Simulation summary

With BEEF-vdW, we obtain for Y2La2O [P4/mmm] a volume per atom of 26.5 Å³ per atom.

With B3PW91, we obtain for Li2CdGeSe2Te2 [C2] a calculated minimum direct band gap of 2.260 eV.

Calculations on MgBeSi2As4 [I-4] with PBEsol+D3 yield an E_form of -0.21 eV atom⁻¹.

Calculations on post-perovskite calcium stannate (uniaxial strain ∥ [100]: +1%) with rigid-ion Morse (force field) yield a volume per atom of 12.2 Å³ per atom. In the lab, unstrained CaSnO3 (Pm-3m) shows a volume of 10.97 Å³/atom (diffraction).

Calculations on Sr3VPO8 [R3m] (pressure: 5 GPa) with DFT-HSE06 yield a calculated minimum direct band gap of 5.808 eV.

Calculations on LaGaGe [P6/mmm] with MS2 yield a calculated electronic band gap of 0.00 eV.

With LDA+SOC, we obtain for Cd3ZnS3Se [P3m1] (remark: doubtful: it includes the strain energy of another functional's geometry) an E_form of -0.64 eV atom⁻¹.

With PET-MAD-S 1.6+D3(BJ) (machine-learned potential), we obtain for TiSn3S3Se5 [P3m1] (+0.8% uniaxial strain along [1-100]) a volume per atom of 24.1 Å³ per atom.

With MACE-MPA-0 (machine-learned potential), we obtain for indium tantalate [Cmmm] an E_form of -2.48 eV atom⁻¹.

Calculations on Mo2AlRh [I4/mmm] with optPBE-vdW yield a volume per atom of 15.0 Å³ per atom.

With DFT-r2SCAN, we obtain for BaRuCuGe2 [I-4m2] a basal-plane resistivity due to electron-phonon scattering at 300 K of 27.58 micro-ohm cm, an e-ph resistivity at 300 K (I ∥ c) of 171.6 micro-ohm cm, an electron-phonon coupling strength λ of 0.362 and an electronic MFP λ_e (T = 300 K) of 5.389 nm.

Calculations on CuAl2AsS2 [I-4m2] with DFT-PBEsol yield a stiffness matrix element C13 of 66.39 GPa, a stiffness matrix element C33 of 112.1 GPa, a stiffness matrix element C44 of 45.87 GPa, a Hill-averaged Poisson ratio of 0.312, a longitudinal sound speed in the polycrystalline material of 6.017 km/s and a transverse wave speed c_T in a polycrystalline solid of 3.146 km/s.

With DFT-HSE06, we obtain for LiCuZn2 [Immm] an E_form of -0.18 eV atom⁻¹.

With B3LYP, we obtain for GaB3N4 [P-43m] a volume per atom of 7.2 Å³ per atom.

With SCAN, we obtain for AuCd5 [P-62m] (in the AuAg5 lattice) an electronic density of states near the Fermi level (within about 0.2 eV) of 0.232 states/eV per atom.

With DFT-r2SCAN, we obtain for AgAlTe2 [I-42d] a stiffness matrix element C44 of 24.32 GPa, a Hill-averaged Poisson ratio of 0.333, a longitudinal sound speed in the polycrystalline material of 3.671 km/s, a transverse wave speed c_T in a polycrystalline solid of 1.836 km/s and a Debye temperature derived from elastic moduli of 195.9 K.

With BEEF-vdW, we obtain for A15 Mo3Ir (pressure: 2.5 GPa) an electronic density of states near the Fermi level (within about 0.2 eV) of 1.177 states/eV per atom.

With DFT-PBEsol, we obtain for ZrWGe [P-62m] a calculated electronic band gap of 0.00 eV.

With DFT-PBEsol, we obtain for CuZn2GaS4 [I-42m] a lowest q = 0 optical phonon frequency ν_opt (minus sign if imaginary) of 86.17 1/cm, a Tr(κ_L)/3 at 300 K of 19.45 W m-1 K-1, a 300 K lattice thermal conductivity (LTC) transverse to the c axis of 19.20 W m-1 K-1, a κ_ph ∥ c at 300 K of 19.97 W m-1 K-1 and a mean κ_lat of the monoisotopic crystal at T = 300 K of 20.00 W m-1 K-1.

With PBEsol+D3(BJ), we obtain for AgHg2InSe2S2 [Cm] (remark: doubtful: it includes the strain energy of another functional's geometry) an E_form of -0.23 eV atom⁻¹.

With B3LYP, we obtain for Cu2GeSSe2 [Cmc2_1] (biaxial ε_∥ = +1.2%, (010) plane) a calculated electronic band gap of 1.13 eV.

Calculations on Sc2YAl3N6 [P3m1] with DFT-r2SCAN (remark: doubtful) yield a κ_ph ∥ c at 300 K of 7.792 W m-1 K-1.

With DFT-r2SCAN, we obtain for Zn2Si [Fm-3m] an E_form of 0.11 eV atom⁻¹.

Calculations on Be2Hg2STe3 [Pmm2] with PET-OMAD-S+D3(BJ) (machine-learned potential) yield a volume per atom of 24.6 Å³ per atom.

With r²SCAN+rVV10, we obtain for CoAuSn4 [P4/mmm] a volume per atom of 21.8 Å³ per atom.

Calculations on Zr2Rh2AsP [P-4m2] with DFT-r2SCAN yield a volume per atom of 18.1 Å³ per atom.

Calculations on LaYBi2 [R-3m] (biaxial ε_∥ = -0.5%, (10-10) plane) with DFT-r2SCAN yield a cell parameter along the c axis of 22.34 Å, a density of 7.881 g/cm³, a mean nearest-neighbour distance of 3.211 Å, a shortest La–neighbor distance in the first coordination shell of 3.293 Å, a longest La–X distance (X = first-shell neighbor) of 3.299 Å and an out-of-plane strain ε_⊥ for the (10-10) orientation of 0.406 %.

Calculations on Sr2SH2 [I4/mmm] with N12 yield a Hill-averaged shear modulus G_H of 21.25 GPa, an isotropic Young's modulus in the Voigt–Reuss–Hill (VRH) scheme of 55.26 GPa, a stiffness matrix element C11 of 112.7 GPa, a stiffness matrix element C12 of 9.04 GPa and a stiffness matrix element C13 of 20.13 GPa.

Calculations on Sn2S3Te [Pmn2_1] with rVV10 yield a calculated electronic band gap of 0.00 eV.

Calculations on LiLu2AuO2Te2 [P-4m2] with DFT (LDA) yield a volume per atom of 18.1 Å³ per atom.

Calculations on MgSiO3 [C2/m] with DFT-PBEsol yield a compression modulus of 137 GPa. Experimentally, MgSiO3 (perovskite, Pnma) has a bulk modulus of 261 GPa (powder, 300 K, Birch-Murnaghan fit to XRD P-V-T data).

Calculations on ZrPt3S8 [P-3m1] (in the Hf3ZrS8 lattice) with r²SCAN+D3(BJ) yield a calculated electronic band gap of 0.98 eV.